Simulation summary

compound & space group & functional & remark & result & measured \\
\hline
Mg3Sn & Pm-3m & PBE & - & stiffness matrix element C44 21.49 GPa; direction-averaged Drude plasma frequency 7.079 eV; ρ$_{0λ}$ averaged over transport directions 10.90 10⁻¹⁶ Ω m²; Poisson's ratio (Hill) 0.272; polycrystalline longitudinal elastic wave velocity v$_{l}$ 4.579 km s⁻¹; transverse sound velocity v$_{t}$ of the polycrystalline aggregate 2.564 km s⁻¹ & - \\
CaHgBr$_{3}$ & R3c, #161 & PET-MAD-S 1.6 (machine-learned potential) & - & stiffness matrix element C44 9.62 GPa & - \\
body-centered cubic Li & - & PBEsol & - & stiffness matrix element C44 11.02 GPa & C44 9.6 GPa (single crystal) \\
CuAu-ordered Ga2AsSb & P-4m2 & MACE-MPA-0 (machine-learned potential) & - & stiffness matrix element C44 39.05 GPa; Poisson's ratio (Hill) 0.271; Vickers hardness predicted by an empirical model 4.146 GPa; polycrystalline longitudinal elastic wave velocity v$_{l}$ 4.093 km s⁻¹; transverse sound velocity v$_{t}$ of the polycrystalline aggregate 2.293 km s⁻¹; Debye temperature from elastic constants 254.1 K & - \\
Li$_{3}$AgCl$_{4}$ & R-3m, #166 & SevenNet-l3i5+D3(BJ) (machine-learned potential) & - & stiffness matrix element C44 7.91 GPa & - \\
Fe$_{2}$Co$_{5}$Ni & P4/mmm, #123 & PET-OMat-S (machine-learned potential) & - & stiffness matrix element C44 88.24 GPa; Poisson's ratio (Hill) 0.339; polycrystalline longitudinal elastic wave velocity v$_{l}$ 5.290 km s⁻¹; transverse sound velocity v$_{t}$ of the polycrystalline aggregate 2.609 km s⁻¹; Debye temperature from elastic constants 391.2 K & - \\
HfV2Si3C6 & P31m & MACE-MPA-0 (machine-learned potential) & - & stiffness matrix element C44 75.01 GPa; Poisson's ratio (Hill) 0.315; polycrystalline longitudinal elastic wave velocity v$_{l}$ 7.537 km s⁻¹; transverse sound velocity v$_{t}$ of the polycrystalline aggregate 3.915 km s⁻¹; Debye temperature from elastic constants 576.4 K & - \\
Ti2Ta2NbIr5 & P4/mmm & SevenNet-0 (machine-learned potential) & - & stiffness matrix element C44 50.28 GPa; Poisson's ratio (Hill) 0.422; polycrystalline longitudinal elastic wave velocity v$_{l}$ 4.412 km s⁻¹; transverse sound velocity v$_{t}$ of the polycrystalline aggregate 1.618 km s⁻¹; Debye temperature from elastic constants 218.0 K & - \\
Pd & Fm-3m, #225 & PBEsol & - & stiffness matrix element C44 75.96 GPa; Poisson's ratio (Hill) 0.380; polycrystalline longitudinal elastic wave velocity v$_{l}$ 4.751 km s⁻¹; transverse sound velocity v$_{t}$ of the polycrystalline aggregate 2.090 km s⁻¹; Debye temperature from elastic constants 287.7 K & C44 71.7 GPa (single crystal, 300 K, adiabatic), Poisson's ratio 0.39 (fcc, 298 K, annealed), longitudinal speed of sound 4540 m/s (fcc, 293 K), transverse speed of sound 1900 m/s (fcc), Debye temperature 274 K (fcc) \\
Zr$_{3}$Si$_{3}$N$_{8}$ & R-3m, #166 & PET-OMat-S (machine-learned potential) & - & stiffness matrix element C44 105.1 GPa; Poisson's ratio (Hill) 0.284; polycrystalline longitudinal elastic wave velocity v$_{l}$ 8.604 km s⁻¹; transverse sound velocity v$_{t}$ of the polycrystalline aggregate 4.724 km s⁻¹; Debye temperature from elastic constants 700.8 K & - \\
TaCrN$_{2}$ & P-6, #174 & SevenNet-0 (machine-learned potential) & - & stiffness matrix element C44 59.40 GPa & - \\
Zr$_{2}$AlBiTe$_{2}$ & P-4m2, #115 & MACE-MPA-0 (machine-learned potential) & - & stiffness matrix element C44 55.32 GPa; Poisson's ratio (Hill) 0.239; polycrystalline longitudinal elastic wave velocity v$_{l}$ 4.327 km s⁻¹; transverse sound velocity v$_{t}$ of the polycrystalline aggregate 2.533 km s⁻¹; Debye temperature from elastic constants 290.3 K & - \\
Sc$_{3}$YAlN$_{5}$ & R3m, #160 & PBE & - & stiffness matrix element C44 127.6 GPa; Poisson's ratio (Hill) 0.228; polycrystalline longitudinal elastic wave velocity v$_{l}$ 8.876 km s⁻¹; transverse sound velocity v$_{t}$ of the polycrystalline aggregate 5.267 km s⁻¹; Debye temperature from elastic constants 768.9 K & - \\
Au$_{3}$AsSe$_{3}$ & R3c, #161 & SevenNet-l3i5+D3(BJ) (machine-learned potential) & - & stiffness matrix element C44 17.44 GPa; Poisson's ratio (Hill) 0.353; polycrystalline longitudinal elastic wave velocity v$_{l}$ 2.414 km s⁻¹; transverse sound velocity v$_{t}$ of the polycrystalline aggregate 1.149 km s⁻¹; Debye temperature from elastic constants 136.0 K & - \\
trigonal Te & P3$_{1}$21, #152 & PBE & doubtful & stiffness matrix element C44 33.38 GPa; Poisson's ratio (Hill) 0.211; polycrystalline longitudinal elastic wave velocity v$_{l}$ 2.739 km s⁻¹; transverse sound velocity v$_{t}$ of the polycrystalline aggregate 1.657 km s⁻¹; Debye temperature from elastic constants 167.6 K & C44 30.94 GPa (single crystal), Poisson's ratio 0.33 (hexagonal), longitudinal speed of sound 2610 m/s, transverse speed of sound 1.41 km/s (polycrystal, 98% dense, ultrasonic pulse-echo), Debye temperature 153 K (low temperature limit) \\
NbTe$_{4}$ & P4/mcc, #124 & PBE & - & stiffness matrix element C44 12.35 GPa & - \\
Mg$_{2}$PbP$_{2}$ & P-4m2, #115 & MACE-MPA-0 (machine-learned potential) & - & stiffness matrix element C44 5.12 GPa; Poisson's ratio (Hill) 0.400 & - \\
PbCdTe$_{2}$ & R-3m, #166 & revPBE & - & stiffness matrix element C44 21.13 GPa; Poisson's ratio (Hill) 0.304; polycrystalline longitudinal elastic wave velocity v$_{l}$ 2.950 km s⁻¹; transverse sound velocity v$_{t}$ of the polycrystalline aggregate 1.565 km s⁻¹; Debye temperature from elastic constants 162.2 K & - \\
Cd$_{2}$Hg$_{2}$S$_{3}$Se & P3m1, #156 & Stillinger-Weber (force field) & - & stiffness matrix element C44 26.40 GPa; Poisson's ratio (Hill) 0.288; polycrystalline longitudinal elastic wave velocity v$_{l}$ 3.933 km s⁻¹; transverse sound velocity v$_{t}$ of the polycrystalline aggregate 2.146 km s⁻¹; Debye temperature from elastic constants 241.5 K & - \\
Be$_{2}$SbI & P3m1, #156 & LDA & doubtful & stiffness matrix element C44 12.26 GPa; Poisson's ratio (Hill) 0.249 & - \\
IrCo$_{4}$ & I4/mmm, #139 & MACE-MPA-0 (machine-learned potential) & - & stiffness matrix element C44 149.2 GPa; Poisson's ratio (Hill) 0.276; polycrystalline longitudinal elastic wave velocity v$_{l}$ 5.628 km s⁻¹; transverse sound velocity v$_{t}$ of the polycrystalline aggregate 3.130 km s⁻¹; Debye temperature from elastic constants 455.9 K & - \\
Sn$_{2}$Ge$_{2}$SSe$_{3}$ & R-3m, #166 & PBE & - & stiffness matrix element C44 51.47 GPa; Poisson's ratio (Hill) 0.227; polycrystalline longitudinal elastic wave velocity v$_{l}$ 4.320 km s⁻¹; transverse sound velocity v$_{t}$ of the polycrystalline aggregate 2.568 km s⁻¹; Debye temperature from elastic constants 290.7 K & - \\
In$_{4}$AlPAs$_{4}$ & I4mm, #107 & PET-OMAD-S (machine-learned potential) & - & stiffness matrix element C44 18.07 GPa & - \\
Na$_{2}$TaNbO$_{6}$ & R3, #146 & MACE-MPA-0 (machine-learned potential) & - & stiffness matrix element C44 47.30 GPa & - \\